Within r2SCAN, alpha-trilithium borate (on the r2SCAN+D4 structure) is found to have an optical permittivity ε_opt of 2.54. Eu2ZnGe2OS6 (space group P-421m) was studied in PBEsol, where its mean atomic volume equals 22 Å³ per atom. C15 LuFe2 (space group Fd-3m) was studied in vdW-DF-cx, where its mean atomic volume equals 14 Å³ per atom. In the lab, CsF (Fm-3m) shows a shear modulus of 9.61 GPa (NaCl structure, polycrystal, 298 K, Voigt-Reuss-Hill average of single-crystal constants, from single-crystal elastic constants), a Young's modulus of 25.41 GPa (NaCl structure, polycrystal, 298 K, Voigt-Reuss-Hill average of single-crystal constants, from single-crystal elastic constants), a Poisson's ratio of 0.323 (NaCl structure, polycrystal, 298 K, Voigt-Reuss-Hill average of single-crystal constants, from single-crystal elastic constants), a C11 of 50.8 GPa (300 K) and a C12 of 12.45 GPa (300 K). Within vdW-DF-cx, B1 caesium fluoride is found to have a G_iso of 10.7 GPa, an E (polycrystalline average) of 27.7 GPa, an orientation-averaged Poisson's ratio of 0.300, a C11 of 48.4 GPa, a C12 of 10.4 GPa and a C13 of 10.4 GPa. K2AgVS4 (space group Fddd, orthorhombic) (on the r2SCAN+rVV10 structure) was studied in DD-r2SCANH with spin-orbit coupling, where its theoretical band gap Eg equals 3.0 eV. Within vdW-DF-cx, Ni3TeO6 (space group R3) is found to have a longitudinal elastic wave velocity of 6.62 km s⁻¹, a shear-wave speed of 3.39 km s⁻¹ and a θ_Debye of 519 K. Experiment gives Ba3GeS5 (Pnma) a band gap of 3.0 eV (orthorhombic, single crystal). Within B3LYP, Ba3GeS5 (space group Pnma, orthorhombic) is found to have a theoretical min. direct gap of 3.56 eV. When W10O29 (P2/m) is measured, the volume is 13.67 Å³/atom (diffraction). Magnéli phase W10O29 was studied in BEEF-vdW, where its mean atomic volume equals 14 Å³ per atom. Experimentally, AlAs (F-43m) has an electronic permittivity of 8.5. zinc-blende aluminium arsenide (space group F-43m, cubic) was studied in r2SCAN+D3, where its optical permittivity ε_opt equals 8.16. Experiment gives Ca4PrO(BO3)3 (Cm) a = 8.135, b = 16.067, c = 3.602 Å (295 K, powder XRD, on the paper's own axes). Within HSE06+D3, PrCOB (space group Cm, monoclinic) is found to have a unit-cell parameter a of 8.077 Å, a unit-cell parameter b of 15.883 Å, a cell parameter along the c axis of 3.585 Å and a β angle of 101.36 degrees. As measured, La3LuSe6 (Pnnm) has a band gap of 1.26 eV (powder, diffuse reflectance). Within PBE0, La3LuSe6 (space group Pnnm, orthorhombic) is found to have a theoretical min. direct gap of 1.72 eV. Experimentally, Li2In2GeSe6 (Cc) has a = 12.723, b = 7.453, c = 12.67 Å (single crystal, 296 K, single-crystal diffraction, on the paper's own axes). Li2In2GeSe6 (space group Cc, monoclinic) was studied in HSE06+D3, where its unit-cell parameter a equals 12.555 Å, its unit-cell parameter b equals 7.267 Å, its cell parameter along the c axis equals 12.532 Å and its β angle equals 110.47 degrees. Within LDA, AgPd(IO3)3 (space group P-1, triclinic) is found to have a formation enthalpy of -0.5 eV per atom. Measurements on Zr2InC (P63/mmc) find a = 3.34, c = 14.91 Å (MAX phase). Within PBE+D3, Zr2InC MAX phase (space group P63/mmc, hexagonal) is found to have a unit-cell parameter a of 3.333 Å and a cell parameter along the c axis of 14.928 Å. calcium gadolinium oxoborate (space group Cm, monoclinic) was studied in r2SCAN+rVV10, where its local spin moment on Gd equals 6.84 μB. When Ca(OH)2 (P-3m1) is measured, the highest zone-centre phonon is 3637 cm⁻¹ (portlandite, powder, FTIR). portlandite calcium dihydroxide was studied in HSEsol (remark: without LO-TO splitting), where its highest Γ-point phonon frequency equals 3843 cm⁻¹. Experimentally, Ca2MgSi2O7 (P-421m) has a bulk modulus of 99 GPa (powder, synchrotron X-ray diffraction below about 1.7 GPa). Within RPBE, Ca2MgSi2O7 (space group P-421m) is found to have a bulk modulus K of 75 GPa. Experimentally, Cd2Re2O7 (Fd-3m) has a volume of 12.13 Å³/atom (diffraction). Within LDA, pyrochlore Cd2Re2O7 is found to have a mean atomic volume of 12 Å³ per atom. When BaTm2CuO5 (Pnma) is measured, a = 12.095, b = 5.6, c = 7.06 Å (diffraction, on the paper's own axes). BaTm2CuO5 (space group Pnma, orthorhombic) was studied in HSE06, where its unit-cell parameter a equals 12.002 Å, its unit-cell parameter b equals 5.588 Å and its cell parameter along the c axis equals 7.057 Å. In experiments on BaFe2Se3 (Pnma), the volume is 24.50 Å³/atom (5 K, diffraction). Within r2SCAN+D4, BaFe2Se3 (space group Pnma) is found to have a mean atomic volume of 25 Å³ per atom. Experiment gives SrO (Fm-3m) a volume of 17.19 Å³/atom (298 K, diffraction). Within HSE06, rock-salt strontium monoxide is found to have a mean atomic volume of 17 Å³ per atom. Within PBE, K2Au2SnS4 (space group P-1, triclinic) is found to have a unit-cell parameter a of 7.493 Å, a unit-cell parameter b of 8.477 Å, a cell parameter along the c axis of 9.547 Å, an α of 71.00 degrees and a β angle of 81.89 degrees. PbCrO4 (space group P21/c) was studied in LDA, where its G_iso equals 24.7 GPa, its E (polycrystalline average) equals 65.3 GPa, its orientation-averaged Poisson's ratio equals 0.323, its C11 equals 133 GPa, its C12 equals 28.9 GPa and its C13 equals 39.9 GPa. As measured, Cr2O3 (R-3c) has a bulk modulus of 234 GPa (eskolaite, single crystal, 298 K, adiabatic). Within r2SCANh, alpha-chromium sesquioxide is found to have a bulk modulus K of 242 GPa.